First-principles data

DFT (PBEsol) predicts that In-site Si (Si_In) (site 4 of 6) in In6AlP3Sb4 (Cm) (1/18 substitution) (remark: doubtful) has a net spin moment of the cell of 0.100 μB and a largest spin moment on one atom of 0.007 μB.
MACE-MPA-0 (machine-learned potential) predicts that the (110) surface of CoRh (P4/mmm) (7.5 Å film) has a surface energy of 2.33 J/m².
RPBE gives the (11-20) surface of CoAg (P-6m2) (6.8 Å film) a net moment of 0.91 μB per atom.
HSE06@PBE gives the (0001) surface of α-quartz SiO2 (P3221) (7.3 Å film) a calculated band gap of 5.54 eV. In the lab, bulk SiO2 (quartz, P3121) shows a band gap of 9.0 eV (approximate).
WC predicts that MgCdSnGeO6 (R3) has a hole mass (harmonic mean over directions) of 1.877 m_e.
DFT (PBE) gives In2ScGaAl4O12 (P1) (remark: doubtful) a hole mass (harmonic mean over directions) of 4.243 m_e.
HSE06+D3(BJ) predicts that the (110) surface of rock-salt CsCl (t_film = 12.5 Å) has a calculated band gap of 5.26 eV. Experimentally, bulk CsCl (Pm-3m) has a band gap of 8.3 eV.
rVV10 gives S-site Bi (Bi_S) (site 1 of 4) in WMo3S8 (P-6m2) (1/24 substitution) a substitution energy of 3.02 eV.
DFT (PBEsol) gives a (001) slab of AgCu (~9 Å thick, outermost Ag replaced by In) a work function of 4.27 eV.
vdW-DF-cx gives the (001) surface of Ag2Cd (Immm) (t_film = 9.0 Å) a work function of 4.36 eV.
RPBE predicts that Nb3WSi8 (Immm) has a density of states within about 0.4 eV of the Fermi level of 0.284 states/eV per atom.
DFT (PBE) predicts that BaSrTiSnO6 (Pmmm) (remark: doubtful: the cell and its end members may not have kept one structure) has an energy of mixing from Ba2TiSnO6 and Sr2TiSnO6 in the P4/mmm structure of 2.691 meV/atom.
PBE+D3(BJ) gives Bi2Sb2Se3Te3 (Cm) (remark: doubtful: the gap is so narrow that the bands may be inverted) a hole mass (harmonic mean over directions) of 0.147 m_e.
PBE0 predicts that In2AlN3 (Cmc2_1) has a calculated widest gap near the Fermi level of 2.308 eV and a calculated gap between filled and empty levels of 2.308 eV.
DFT (PBEsol) gives CoTe (P6_3/mmc) a density of states within about 0.4 eV of the Fermi level of 0.979 states/eV per atom.
DFT (PBEsol) predicts that a neutral vacant Sn site (Va_Sn) (site 2 of 2) in Sn3GeO8 (Cmmm) (24 atoms per supercell) has a mean outward shift of the defect site's first shell of neighbours of 0.097 Å and a largest shift of a host atom of 0.151 Å.
DFT (PBE) predicts that neutral H in an interstitial position (H_i) in TiWAl6 (C2/m) (24 atoms per supercell) has a density of states within about 0.4 eV of the Fermi level of 0.315 states/eV per atom.
r2SCAN meta-GGA gives a neutral vacant C site (Va_C) (next to 4 Ge) in SiGeC2 (P-4m2) (32-site supercell, all Δμ = 0 relative to the elemental phases) a defect formation energy of 2.78 eV.
PET-OMAD-S (machine-learned potential) predicts that neutral antisite Ge on the Si sublattice (Ge_Si) in Si4GeC3 (P-43m) (32-site supercell, all Δμ = 0 relative to the elemental phases) has a defect formation energy of 0.85 eV.
DFT-LDA predicts that the (001) surface of gray tin (Sn) (slab thickness 4.9 Å, H-passivated) has an electron affinity of 3.75 eV.
PET-OMat-S (machine-learned potential) gives the (11-20) surface of Ga2NP (P3m1) (t_film = 3.6 Å) a surface energy of 0.24 J/m².
DFT (PBE) predicts that a neutral potassium antisite on the rubidium site (site 1 of 2) in Rb3K3Au2O2 (P-4m2, no. 115) (30-site supercell) has a mean outward shift of the defect site's first shell of neighbours of -0.079 Å and a largest shift of a host atom of 0.079 Å.
PBE0@PBE predicts that the (010) surface of Ge5SSeTe3 (Cm) (t_film = 4.1 Å) has a calculated band gap of 2.07 eV.
DFT (PBE) predicts that the (001) surface of Ru3Rh (Cmcm) (t_film = 4.3 Å) has a calculated band gap of 0.00 eV.